## MgO (Fm-3m)
r²SCAN results
frequency of the q = 0 transverse optical mode: 399 cm⁻¹
experimental value: zone-centre TO phonon 398 cm⁻¹ (table mostly at 300 K)

## spinel V2MnO4
r²SCANh results
theoretical min. direct gap: 1.89 eV

## A15 niobium-germanium
OFR2 results
heat of formation: -0.3 eV atom⁻¹

## perovskite terbium manganite
r²SCAN0 results
atomic volume: 11 Å^3/atom
experimental value: volume 11.43 Å³/atom (diffraction)

## CdSb (cadmium antimonide) (Pbca)
r²SCAN+D3 results
heat of formation: -0.1 eV atom⁻¹
experimental value: formation enthalpy -15.1 kJ/mol (298 K)

## Ir3Ge7-type molybdenum antimonide
OFR2 results
longitudinal sound velocity: 4.76 km s⁻¹
transverse sound velocity vt: 2.54 km s⁻¹
θ_Debye: 301 K
experimental value: Debye temperature 283 K (polycrystal, calorimetric, relaxation calorimetry)

## Ga3Nd3Ge2O10S3 (P-62c)
GGA-PBEsol results
heat of formation: -2.2 eV atom⁻¹

## Ce-Sn compound CeSn3 (Pm-3m)
GGA-PBE results
site-resolved spin magnetic moment of Ce: 0.69 μB